SnCuTb₃Se₇ (space group No. 173) by r²SCAN+rVV10 -> quadrupole splitting of ¹¹⁹Sn 0.17 mm/s
Th₂Se₂S (space group No. 166) by rev-vdW-DF2 -> theoretical band gap 0.00 eV
CuSr₂As₂O₈ (space group No. 12) by Boltzmann equation in r²SCAN+U -> share of the lattice thermal conductivity that is tunnelling between modes at 300 K by the Boltzmann equation in r2SCAN+U 6.00 %, mean width of the phonons, as a share of their frequency, at 300 K by the Boltzmann equation in r2SCAN+U 2.40 %
BeCdSn2P4 (space group I-4), (121) surface by DFT (r2SCAN) -> surface energy 0.78 J/m2
GaZnAu (space group No. 216) by DFT (r2SCAN) -> density 10.01 g/cm³, energy above competing phases -2 meV/atom, cohesive energy 2.77 eV/atom, states at Fermi level 0.32 per eV per atom
Zn₃MgS₄ (space group No. 215) by DD-RSH-CAM with spin-orbit coupling -> theoretical band gap 4.39 eV; vs observed: Zn0.75Mg0.25S (alloy, P63mc): band gap 3.95 eV (film, 300 K, optical transmission)
hexagonal GaYO₃ (space group No. 185), wavelength: 213, thickness: 1000, diameter: 30, bias: 2, gap: HSE06, bands: semilocal, electron mobility: 100, hole mobility: 10, permittivity: 13.8 by HSE06, with r²SCAN's spin-orbit correction (remark: with an input set by hand) -> theoretical band gap in the photodiode 4.76 eV
(203̄)-oriented Hf₃C₂O surface (space group No. 12) by r²SCAN+rVV10 -> surface energy 2.28 J/m2
AlGe (space group P63/mmc), (20-21) surface by DFT (r2SCAN) (remark: perhaps lowered by a distortion) -> surface energy 0.20 J/m2
YNaSe₂ (space group No. 166) by DFT (r2SCAN) -> formation energy -2.00 eV/atom
KBaBi2O6 (space group I-42m) by DFT (r2SCAN) -> formation energy -1.65 eV/atom
Si-wadeite (K₂Si₄O₉) by hybrid DFT (HSE06) -> theoretical least direct gap 7.00 eV
skutterudite Rh₂Ge₃S₃ by strained cells' levels (r²SCAN, without spin-orbit coupling) -> holes' deformation potential 3.1 eV
W₃O₈ (space group No. 55) by r²SCAN+U -> volume 12.7 Å³/atom
SnZrF₆ (space group No. 67) by r²SCAN+rVV10 -> formation energy -3.47 eV/atom
orthorhombic perovskite ZrSrO₃ (space group No. 62) by DFT (r2SCAN) -> lattice thermal conductivity in its best direction at 300 K by the Boltzmann equation in r2SCAN 3.93 W/(m K)